Calculated properties

| Compound | Space group | Case | Functional | Remark | Volume [Å³ per atom] | expt. |
|---|---|---|---|---|---|---|
| rhombohedral NiYScSiO$_6$ | R3 | - | HSE06 | - | 10.0 | - |
| hexagonal YHBr$_2$ | P6$_3$/mmc | - | LDA | - | 20.7 | - |
| orthorhombic Br$_3$F | Cmc2$_1$ | under an applied pressure of 2 GPa | rVV10 | - | 24.5 | - |
| trigonal CrHfAs$_2$ | P$\bar{3}$m1 | +2% (0001) biaxial strain | PET-OMat-S (machine-learned potential) | - | 18.8 | - |
| trigonal Zr$_5$TiN$_6$ | P$\bar{3}$m1 | - | LDA | - | 11.2 | - |
| monoclinic K$_2$SrMg$_2$S$_4$ | C2/m | - | HSE06 | - | 27.3 | - |
| orthorhombic LaInO$_3$ (lanthanum indate) | Imma | - | r2SCAN | - | 14.2 | LaInO3 (Pnma): volume 13.97 Å³/atom (295 K, diffraction) |
| monoclinic ZnCd$_3$Te$_3$S | Cm | - | PET-MAD-S 1.6 (machine-learned potential) | - | 30.7 | - |
| orthorhombic Ir$_2$NiCoAl$_4$ | Cmmm | - | r²SCAN+rVV10 | - | 12.4 | - |
| Bi4S3OCl4 | P3m1 | - | r²SCAN+rVV10 | - | 27.0 | - |
| monoclinic MnPd$_2$ | C2/m | - | HSE06 | not the ground state | 15.4 | - |
| monoclinic Rh$_3$Cu$_6$InSn$_2$ | C2/m | - | GAM | - | 15.0 | - |
| orthorhombic VRh | Cmmm | - | r2SCAN | - | 13.4 | VRh (P4/mmm): volume 13.58 Å³/atom (diffraction) |
| monoclinic K$_2$CaPbO$_4$ | P2/m | - | SevenNet-l3i5 (machine-learned potential) | - | 16.4 | - |
| trigonal ScGaAl$_2$N$_4$ | P3m1 | uniaxial strain ∥ [0001]: -0.5% | r²SCAN+D3(BJ)-ATM | - | 11.5 | - |
| monoclinic YCdIn$_2$ | C2/m | - | MACE-MPA-0 (machine-learned potential) | - | 24.7 | - |
| orthorhombic W$_2$IrNi | Pmm2 | - | optB88-vdW | - | 14.4 | - |
| Ga3AlN3Sb | P3m1 | - | HSE06 | - | 15.0 | - |
| monoclinic Ag$_3$Tl$_3$TeSe$_5$ | Cm | - | PBEsol | - | 23.3 | - |
| YHfCu | P4/nmm | - | optB88-vdW | - | 22.2 | - |
| orthorhombic Pd$_2$Pt$_3$Ag$_4$ | Fmm2 | - | PBEsol | - | 15.5 | - |
| Cd4MgZnSe5Te | Cm | - | PET-OMat-S (machine-learned potential) | - | 29.4 | - |
| tetragonal MnIn$_2$ | P4/mmm | - | r2SCAN | - | 22.7 | - |
| monoclinic Ag$_2$ZnGeSe$_2$S$_2$ | C2 | - | PBEsol | - | 22.4 | - |
| tetragonal TiS$_2$ (titanium disulfide) | P4$_2$/mnm | under an applied pressure of 6 GPa | PBEsol | - | 17.9 | TiS2 (C2/m) at ambient pressure: volume 39.12 Å³/atom (diffraction) |
| orthorhombic HfNbRuCu | Pmmm | - | r²SCAN+rVV10 | - | 16.0 | - |
| Li2BaSbP | I4mm | - | LDA | - | 22.0 | - |
| tetragonal ZrSiO$_4$ (zirconium silicate) | I$\bar{4}$m2 | - | PET-OMat-S+D3(BJ) (machine-learned potential) | - | 11.5 | ZrSiO4 (I41/amd): volume 10.93 Å³/atom (diffraction) |
| Sr3VPO8 | R3m | at 10 GPa | vdW-DF-cx | - | 12.2 | - |
| KCu4S3 | P4/mmm | - | optB88-vdW | - | 17.5 | - |
| tetragonal LaNi$_2$Ge$_2$ | I4/mmm | - | HSE06 | - | 17.2 | - |
| cubic InB$_3$N$_4$ | P$\bar{4}$3m | +2% (111) biaxial strain | PBEsol | - | 8.2 | - |